{"formula": "Sr3CaBr8", "sg": "I4/mmm", "case": "+3% uniaxial strain along [001]", "xc": "DFT-PBEsol", "volume [Å³ per atom]": 32}
{"formula": "Sr₄SeTe₃", "sg": "Cmmm, orthorhombic", "xc": "DFT (LDA)", "volume [Å³ per atom]": 33}
{"formula": "Sn₅S₂Se₂Te", "sg": "R3m, rhombohedral", "xc": "DFT-HSE06", "volume [Å³ per atom]": 28}
{"formula": "POFCl2", "sg": "P21/c", "xc": "HSE06+D3(BJ)", "volume [Å³ per atom]": 21}
{"formula": "Cu2InGaSe4", "sg": "I-42m", "xc": "r2SCAN+D3(BJ)-ATM", "volume [Å³ per atom]": 23}
{"formula": "TiTe2", "sg": "Fd-3m", "experiment": "TiTe2 (P-3m1): volume = 26.76 Å³/atom (diffraction)", "xc": "r2SCAN+rVV10", "volume [Å³ per atom]": 28}
{"formula": "InGa₄P₅", "sg": "Imm2, orthorhombic", "xc": "GFN1-xTB (tight binding)", "volume [Å³ per atom]": 23}
{"formula": "anatase-type SnO2", "sg": "I41/amd", "experiment": "SnO2 (P42/mnm): volume = 11.92 Å³/atom (diffraction)", "xc": "DFT-r2SCAN", "volume [Å³ per atom]": 14}
{"formula": "PbO", "sg": "P6₃/mmc, hexagonal", "experiment": "PbO (P4/nmm): volume = 19.65 Å³/atom (30 K, diffraction)", "xc": "DFT-r2SCAN", "volume [Å³ per atom]": 18}
{"formula": "GeSbTe₃", "sg": "R3̄, rhombohedral", "xc": "r2SCAN+D3(BJ)", "volume [Å³ per atom]": 33}
{"formula": "PbZn3Se3Te", "sg": "Pmm2", "xc": "DFT-PBEsol", "volume [Å³ per atom]": 27}
{"formula": "Mg₄SnGeO₈", "sg": "P3m1, trigonal", "xc": "r2SCAN+D3(BJ)-ATM", "volume [Å³ per atom]": 11}
{"formula": "Ta₂Ru", "sg": "Fmmm, orthorhombic", "xc": "DFT-r2SCAN", "volume [Å³ per atom]": 16}
{"formula": "L21 TiCu₂Al", "case": "biaxial ε∥ = +2%, (110) plane", "experiment": "unstrained TiCu2Al (Fm-3m): volume = 13.66 Å³/atom (diffraction)", "xc": "DFT-r2SCAN", "volume [Å³ per atom]": 14}
{"formula": "SbB3O6", "sg": "C2", "xc": "DFT-PBEsol", "volume [Å³ per atom]": 11}
{"formula": "AgHg₂InSe₄", "sg": "I4̄2m, tetragonal", "case": "biaxial ε∥ = -1%, (001) plane", "xc": "DFT-r2SCAN", "volume [Å³ per atom]": 29}
{"formula": "GeSi₅C₂", "sg": "Amm2, orthorhombic", "xc": "DFT-HSE06", "volume [Å³ per atom]": 15}
{"formula": "V₄Pt", "sg": "R3̄m, rhombohedral", "xc": "r2SCAN+SOC", "volume [Å³ per atom]": 13}
{"formula": "Al₃Ni₂", "sg": "Immm, orthorhombic", "xc": "DFT-HSE06", "remark": "doubtful: it relaxed to a cell whose proportions differ from the given one's by over 8%", "volume [Å³ per atom]": 13}
{"formula": "SnSTe", "sg": "C2/m", "case": "-1.6% biaxial strain in the (100) plane", "xc": "rev-vdW-DF2", "volume [Å³ per atom]": 29}
{"formula": "Ga5PAs3Sb", "sg": "Imm2", "xc": "optPBE-vdW", "volume [Å³ per atom]": 25}
{"formula": "HfAuIn", "sg": "F4̄3m, cubic", "case": "biaxial ε∥ = +2%, (001) plane", "xc": "DFT-PBEsol", "volume [Å³ per atom]": 22}
{"formula": "AlB2-type NbB₂", "xc": "DFT-HSE06", "volume [Å³ per atom]": 9}
{"formula": "Ba₂Zr₂AsP", "sg": "Imma, orthorhombic", "xc": "DFT-PBEsol", "volume [Å³ per atom]": 31}